[r²SCAN] Mo4ScZr (F-43m): atomic volume = 18 Å³ per atom
[r²SCAN] CuGaMg (I4mm): atomic volume = 16 Å³ per atom
[GGA-PBEsol] Ga6PAs5 (C222): atomic volume = 22 Å³ per atom
[HSE06+D3(BJ)] N (C2/c), at a pressure of 6 GPa: atomic volume = 14 Å³ per atom
[GAM] Sc2InAl3N6 (P-3m1), -0.8% biaxial strain in the (0001) plane: atomic volume = 10 Å³ per atom
[PET-OMat-S (machine-learned potential)] chalcopyrite-type P2SiZn, [100] axis strained uniaxially by +0.8%: atomic volume = 19 Å³ per atom
[GGA-PBEsol] CdO (I4/m): atomic volume = 19 Å³ per atom [measured: CdO (Fm-3m): volume = 12.94 Å³/atom (diffraction)]
[optB86b-vdW] AlTa (I41/amd): atomic volume = 17 Å³ per atom
[PET-MAD-S 1.6 (machine-learned potential)] Fr2H3Rb (I4/mmm): atomic volume = 32 Å³ per atom
[optB86b-vdW] CoSi (Pnma), [010] axis strained uniaxially by +0.5%: atomic volume = 12 Å³ per atom
[PET-OMAD-S+D3(BJ) (machine-learned potential)] BaMgSe4Ti (P4/nbm): atomic volume = 28 Å³ per atom
[r2SCAN+SOC] AuGaTe2 (I-42d): atomic volume = 30 Å³ per atom
[BEEF-vdW] FeCuN (P4/nmm), at 4 GPa: atomic volume = 10 Å³ per atom
[r²SCAN] S2TeZn3 (I212121): atomic volume = 20 Å³ per atom
[DFT-LDA] Li2O (P42/mnm), +2% equibiaxial strain in (001): atomic volume = 9 Å³ per atom [measured: unstrained Li2O (Fm-3m): volume = 8.19 Å³/atom (diffraction)]
[DFT-LDA] YCoRuP2 (F222): atomic volume = 14 Å³ per atom
[GGA-PBEsol] Ag2Au (C2/m), -0.75% equibiaxial strain in (001): atomic volume = 17 Å³ per atom
[GFN1-xTB (tight binding)] Bi2Se2Te (R3m): atomic volume = 27 Å³ per atom [measured: Bi2Se2Te (R-3m): volume = 29.43 Å³/atom (diffraction)]
[r2SCAN+rVV10+SOC] PbSnSeTe (P21/m): atomic volume = 30 Å³ per atom
[PET-OMAD-S (machine-learned potential)] AuRu (P-3m1): atomic volume = 15 Å³ per atom
[r²SCAN] Ta3Pd (Pm-3n): atomic volume = 17 Å³ per atom
[GGA-PBEsol] MgPtV6 (Pm-3): atomic volume = 14 Å³ per atom
[PET-MAD-S 1.6 (machine-learned potential)] hexagonal WC (P-6m2), -3% biaxial strain in the (11-20) plane: atomic volume = 10 Å³ per atom [measured: unstrained WC (P-6m2): volume = 10.38 Å³/atom (300 K, diffraction)]
[GGA-PBEsol] Ba2OBrI (C2/m): atomic volume = 37 Å³ per atom
[N12] N6TaTi2Zr3 (P-3m1): atomic volume = 11 Å³ per atom
[PET-OMat-S (machine-learned potential)] Al2BGaP4 (R3m), -2.4% equibiaxial strain in (0001): atomic volume = 18 Å³ per atom
[PET-OMAD-S (machine-learned potential)] CGe3 (C2/m): atomic volume = 17 Å³ per atom
[HSE] As2CaMgNa2 (P-4m2): atomic volume = 26 Å³ per atom
[GAM] O6Ru2Sr (P-31m), +0.8% equibiaxial strain in (10-10): atomic volume = 14 Å³ per atom
[PET-OMAD-S (machine-learned potential)] Al2RhRu (P4/mmm): atomic volume = 13 Å³ per atom
[r2SCAN+D3(BJ)] SSe3SnZr (P3m1), at a pressure of 1 GPa: atomic volume = 24 Å³ per atom
[HSE] TaNbCN (P-3m1): atomic volume = 11 Å³ per atom